compound & symmetry & case & method & remark & result & expt. \\
\hline
Hg3Zn3S4Se2 & P3m1 & - & r²SCAN & doubtful & lattice contribution to the c-axis thermal conductivity at 300 K 0.596 W/(m·K) & - \\
Ga$_{2}$GeSiTe$_{2}$ & Cm, #8 & - & optB86b-vdW & doubtful: it includes the strain energy of another functional's geometry & excess enthalpy over a mechanical mixture of R$\bar{3}$m GaGeTe and R$\bar{3}$m GaSiTe 5.352 meV atom⁻¹ & - \\
Cd$_{2}$Pb$_{2}$S$_{3}$Te & Pm, #6 & - & HISS & - & mean atomic volume 30.1 Å³/atom & - \\
As$_{2}$Ga$_{6}$InP$_{5}$ & R3m, #160 & - & r²SCAN & - & mean atomic volume 21.7 Å³/atom & - \\
Al$_{2}$As$_{5}$B$_{4}$P & Cm, #8 & - & r²SCAN+rVV10 & - & enthalpy of formation -0.09 eV/atom & - \\
CCdN$_{2}$ & R$\bar{3}$m, #166 & - & r²SCAN & - & mean atomic volume 13.3 Å³/atom & volume 13.10 Å³/atom (diffraction) \\
MgSiZn & F$\bar{4}$3m, #216 & - & AM05 & doubtful & excess enthalpy over a mechanical mixture of Fm$\bar{3}$m Mg$_{2}$Si and Fm$\bar{3}$m Zn$_{2}$Si -1.663 meV atom⁻¹ & - \\
NbV$_{4}$Zr & F$\bar{4}$3m, #216 & -1% uniaxial strain along [111] & GGA-PBEsol & - & density of states within about 0.2 eV of the Fermi energy 1.710 states/eV per atom; E(ε) − E(0) 0.216 meV atom⁻¹; applied uniaxial stress (σ > 0 for tension) -0.485 GPa & - \\
C$_{2}$NbSi & R3m, #160 & - & GGA-PBEsol & - & density of states within about 0.2 eV of the Fermi energy 0.463 states/eV per atom; mean carrier speed at the Fermi energy 3.365 10⁵ m/s & - \\
MoNi$_{2}$ & Immm, #71 & on the lattice of MoPt2 & EAM (force field) & - & softest optical mode frequency at q = 0 (negative if unstable) 78.25 cm⁻¹ & - \\
Nb$_{5}$Zr & Cmmm, #65 & - & r²SCAN & - & lattice parameter a 4.707 angstrom; b lattice parameter 10.10 angstrom; c 4.730 angstrom; density 8.205 g/cm3; ⟨d$_{NN}$⟩ 2.853 angstrom & - \\
AgI$_{6}$LaRb$_{2}$ & P$\bar{3}$m1, #164 & on the lattice of Cs2LaAgI6 & r²SCAN & without LO-TO splitting & highest-frequency Γ mode without LO–TO splitting 146 cm⁻¹ & - \\
smithsonite (CO$_{3}$Zn) & - & -3% biaxial strain in the (11-20) plane & r²SCAN & without LO-TO splitting & highest-frequency Γ mode without LO–TO splitting 1441 cm⁻¹ & unstrained CO3Zn (R-3c): highest zone-centre phonon 1408 cm⁻¹ (powder, Raman) \\
Ag$_{3}$Au$_{5}$V$_{2}$ & Amm2, #38 & - & SevenNet-0 (machine-learned potential) & doubtful: it relaxed to a cell whose proportions differ from the given one's by over 8% & mean atomic volume 17.1 Å³/atom & - \\
Ca$_{2}$MgO$_{3}$ & P$\bar{3}$m1, #164 & - & GGA-PBEsol & - & mean atomic volume 12.1 Å³/atom & - \\
Hf2CN4 & P-3m1 & - & GGA-PBEsol & - & mean atomic volume 12.1 Å³/atom & - \\
CoSn$_{2}$Y & Cmcm, #63 & - & HSE & without LO-TO splitting & highest-frequency Γ mode without LO–TO splitting 217 cm⁻¹ & - \\
Al$_{2}$As$_{2}$BP & P3m1, #156 & at 9 GPa & r²SCAN & - & mean atomic volume 17.5 Å³/atom & - \\
CO$_{3}$Sr & R3m, #160 & -1% uniaxial strain along [1-100] & PBEsol+D3(BJ) & - & softest optical mode frequency at q = 0 (negative if unstable) 186.2 cm⁻¹ & - \\
CaMgSn2O6 & R3 & - & LDA (VWN) & - & m$_{e}$* 0.31 m_e & - \\
Cu3AgCl4 & I-42m & -0.8% biaxial strain in the (001) plane & r²SCAN+D4 & - & E(ε) − E(0) 0.155 meV atom⁻¹; average in-plane stress (σ$_{xx}$ + σ$_{yy}$)/2 (tensile > 0) -0.147 GPa & - \\
cinnabar CdTe & P3$_{1}$21, #152 & -1.2% biaxial strain in the (10-10) plane & PET-MAD-S 1.6 (machine-learned potential) & - & softest optical mode frequency at q = 0 (negative if unstable) 25.10 cm⁻¹ & - \\
BGaP$_{2}$ & R3m, #160 & - & GGA-PBEsol & - & elastic Debye temperature θ$_{D}$ 607.1 K & - \\
CdHgSTe & Cm & - & PET-OMAD-S (machine-learned potential) & - & bulk elastic modulus 48 GPa & - \\